First-principles data

alpha-zinc pyrovanadate (C2/c)
functional: r2SCAN
ε(0): 9.4
expt.: static permittivity 9.67 (polycrystal, microwave dielectric measurement)

YP5O14 (yttrium pentaphosphate) (C2/c)
functional: r2SCAN
ε(0): 5.8

SO3 (P21/c)
functional: r2SCAN+rVV10
ε(0): 5.3
expt.: SO3 (phase not stated): static permittivity 3.64 (292 K, at 357 MHz)

HgZn2S3 (P6_1)
functional: r2SCAN+rVV10
ε(0): 11.1